{"compound": "PtZn₂ intermetallic", "space_group": "#164", "method": "DFT (LDA)", "mean density of states in a window of roughly ±0.2 eV centred on EF [states/eV per atom]": 0.393, "Fermi velocity averaged over the Fermi surface [10⁵ m/s]": 8.155}
{"compound": "Ba₂GaAl intermetallic", "space_group": "#160", "method": "DFT (PBEsol)", "remark": "doubtful", "mean density of states in a window of roughly ±0.2 eV centred on EF [states/eV per atom]": 0.701, "Fermi velocity averaged over the Fermi surface [10⁵ m/s]": 2.384}
{"compound": "CaLaAuIn intermetallic", "space_group": "#216", "method": "SOGGA", "mean density of states in a window of roughly ±0.2 eV centred on EF [states/eV per atom]": 0.609, "Fermi velocity averaged over the Fermi surface [10⁵ m/s]": 5.039, "polycrystalline shear modulus in the Voigt-Reuss-Hill approximation [GPa]": 20.31, "Young's modulus E in the Hill approximation [GPa]": 54.56, "C11 [GPa]": 72.43, "C12 [GPa]": 50.78}
{"compound": "titanium iridium silicide Ti₂IrSi₃", "space_group": "#123", "method": "DFT (PBEsol)", "mean density of states in a window of roughly ±0.2 eV centred on EF [states/eV per atom]": 0.510, "C11 [GPa]": 329.3, "C12 [GPa]": 75.44, "C13 [GPa]": 133.2, "C33 [GPa]": 286.4, "C44 [GPa]": 77.67}
{"compound": "Cu2MnSnS4", "space_group": "I-4", "system": "on the lattice of Cu2MgSnS4", "method": "DFT (PBEsol)", "mean density of states in a window of roughly ±0.2 eV centred on EF [states/eV per atom]": 0.104, "spin polarisation near the Fermi level [%]": -4.56, "maximum local spin moment [Bohr magnetons]": 4.044, "lab value": "Cu2MnSnS4 (I-42m): ordered moment 4.28 μB (for Mn, at 2 K, by neutron diffraction, on a single crystal)"}
{"compound": "CaLaCu2As2", "space_group": "P-3m1", "method": "hybrid DFT (HSE06)", "mean density of states in a window of roughly ±0.2 eV centred on EF [states/eV per atom]": 0.267}
{"compound": "strontium magnesium silicide SrMg₂Si₂", "space_group": "#139", "system": "at the lattice parameters of BaMg₂Si₂", "method": "MS2", "mean density of states in a window of roughly ±0.2 eV centred on EF [states/eV per atom]": 0.186}
{"compound": "Ta₂V₃Mo intermetallic", "space_group": "#166", "method": "revTPSS", "mean density of states in a window of roughly ±0.2 eV centred on EF [states/eV per atom]": 0.552}
{"compound": "hcp cobalt", "system": "uniaxially strained by -1% along [1-100]", "method": "PBEsol+SOC", "mean density of states in a window of roughly ±0.2 eV centred on EF [states/eV per atom]": 0.867, "maximum local spin moment [Bohr magnetons]": 1.577, "largest orbital moment magnitude on any atom [Bohr magnetons]": 0.070, "lab value": "unstrained Co (P63/mmc): ordered moment 1.71 μB (powder, for Co)"}
{"compound": "Ta₇Pt intermetallic", "space_group": "#139", "method": "rSCAN", "mean density of states in a window of roughly ±0.2 eV centred on EF [states/eV per atom]": 0.676}
{"compound": "ZrIn₂Ga intermetallic", "space_group": "#139", "system": "at 1.5 gigapascals", "method": "DFT (LDA)", "mean density of states in a window of roughly ±0.2 eV centred on EF [states/eV per atom]": 0.287, "Fermi velocity averaged over the Fermi surface [10⁵ m/s]": 7.409}
{"compound": "AgCuNi2O4", "space_group": "P-6m2", "method": "DFT (PBEsol)", "mean density of states in a window of roughly ±0.2 eV centred on EF [states/eV per atom]": 0.553, "spin polarisation near the Fermi level [%]": 69.57, "polycrystalline shear modulus in the Voigt-Reuss-Hill approximation [GPa]": 39.27, "Young's modulus E in the Hill approximation [GPa]": 109.5, "C11 [GPa]": 203.5, "C12 [GPa]": 128.5}
{"compound": "tantalum molybdenum nitride TaMoN₂", "space_group": "#31", "method": "LAK", "mean density of states in a window of roughly ±0.2 eV centred on EF [states/eV per atom]": 0.487}
{"compound": "LuCo₄Ga intermetallic", "space_group": "#216", "method": "DFT (LDA)", "mean density of states in a window of roughly ±0.2 eV centred on EF [states/eV per atom]": 1.386, "spin polarisation near the Fermi level [%]": -53.20, "maximum local spin moment [Bohr magnetons]": 0.728}
{"compound": "Co2Si", "space_group": "P-62m", "method": "revTPSS", "mean density of states in a window of roughly ±0.2 eV centred on EF [states/eV per atom]": 0.603, "spin polarisation near the Fermi level [%]": -40.76, "maximum local spin moment [Bohr magnetons]": 1.181}
{"compound": "MgYAgCu intermetallic", "space_group": "#216", "method": "DFT (r2SCAN)", "mean density of states in a window of roughly ±0.2 eV centred on EF [states/eV per atom]": 0.717, "Fermi velocity averaged over the Fermi surface [10⁵ m/s]": 5.161, "Drude ħω_p (rms average over x, y and z) [eV]": 5.445, "direction-averaged ρλ [10⁻¹⁶ Ω m²]": 10.38}